Crystal & Symmetry & System & Theory & Remark & Result & experiment \\
\hline
Ba$_2$Cu$_2$SSe$_2$ & C2/m & neutral Se vacancy, 28-atom cell, μ$_i$ = μ$_i$(pure element) & r²SCAN+D4 & - & E$_{form}$ 3.86 eV & - \\
Zn$_{15}$CdS$_{10}$Te$_6$ & Cm & small pair separation & r²SCANh & - & computed largest E$_g$ near the Fermi energy 1.204 eV; computed HOMO-LUMO gap 1.204 eV & - \\
Pd$_8$AgZn$_2$ & C2/m & - & GGA-PBEsol & - & softest optical mode frequency at q = 0 (negative if unstable) 87.11 1/cm & - \\
InAl$_6$P$_7$ & I$\bar{4}$m2 & neutral interstitial In, 28-atom cell, μ$_i$ = μ$_i$(pure element) & AM05 & doubtful: it includes the strain energy of another functional's geometry & E$_{form}$ 3.69 eV & - \\
sodium bifluoride & Pnnm & - & PET-MAD-S 1.6+D3(BJ) (machine-learned potential) & - & volume 10.7 Å^3/atom & NaHF2 (R-3m): volume = 11.98 Å³/atom (diffraction) \\
zirconium tetrafluoride & Ccce & ultrathin sheet, 2 monolayers & r²SCAN+D3(BJ) & - & valence band maximum below the vacuum level 10.35 eV & - \\
CoPtCu$_4$ (10$\bar{1}$0) surface & P$\bar{3}$m1 & 9.0 Å thick film & WC & doubtful: it includes the strain energy of another functional's geometry & specific surface energy 1.86 J m⁻² & - \\
VFe$_2$Ni & P4/mmm & - & r²SCAN & doubtful & a 3.604 Å; c-axis lattice parameter 3.578 Å & - \\